HfV4W (F-43m) / PBEsol (remark: without LO-TO splitting) / highest Γ-point phonon frequency: 363 1/cm
Na₂PbSnCl₆ (R3), -3% strain along the [0001] axis, no transverse cell relaxation / r2SCAN (remark: without LO-TO splitting) / highest Γ-point phonon frequency: 231 1/cm
AlInSi₂S₆ (Cm), uniaxial strain ∥ [100]: +1.2% / MACE-MPA-0+D3(BJ) (machine-learned potential) (remark: without LO-TO splitting) / highest Γ-point phonon frequency: 501 1/cm
LaMnSi (P4/nmm) / r2SCAN (remark: doubtful: it relaxed to a cell whose proportions differ from the given one's by over 8%; without LO-TO splitting) / highest Γ-point phonon frequency: 278 1/cm
cubic cadmium(II) sulfide (F4̄3m), shear strain of +4.5% between the [001] and [110] directions / r2SCAN (remark: without LO-TO splitting) / highest Γ-point phonon frequency: 228 1/cm [measured: CdS (F-43m): highest zone-centre phonon 246 cm⁻¹ (film, 4.1 nm, 100 K, in situ resonant Raman)]
CsYIn₂Br₆ (R3), in the unit cell of CsLaIn₂Br₆ / PET-OMat-S (machine-learned potential) (remark: without LO-TO splitting) / highest Γ-point phonon frequency: 166 1/cm
zirconium orthogermanate (C222₁) / rigid-ion Morse (force field) (remark: without LO-TO splitting) / highest Γ-point phonon frequency: 1057 1/cm [measured: ZrGeO4 (I41/a): highest zone-centre phonon 802 cm⁻¹ (powder, Raman spectroscopy)]
AlB2-type calcium disilicide (P6/mmm), P = 10 GPa / PBEsol (remark: without LO-TO splitting) / highest Γ-point phonon frequency: 488 1/cm [measured: CaSi2 (layered Zintl phase, R-3m) at ambient pressure: highest zone-centre phonon 415 cm⁻¹ (powder, Raman spectroscopy)]
AgZn₂GaSe₄ (I4̄2m), uniaxial strain ∥ [110]: +2.4% / PET-OMat-S+D3(BJ) (machine-learned potential) (remark: without LO-TO splitting) / highest Γ-point phonon frequency: 245 1/cm
TiMoSi₂C₄ (P3m1), P = 4 GPa / PET-OMAD-S (machine-learned potential) (remark: without LO-TO splitting) / highest Γ-point phonon frequency: 797 1/cm
Pt₅Sn (C2/m) / PET-OMat-S (machine-learned potential) (remark: doubtful: it relaxed to a cell whose proportions differ from the given one's by over 8%; without LO-TO splitting) / highest Γ-point phonon frequency: 181 1/cm
K₄H₂ClBr (P2/m) / r2SCAN+D4 (remark: without LO-TO splitting) / highest Γ-point phonon frequency: 631 1/cm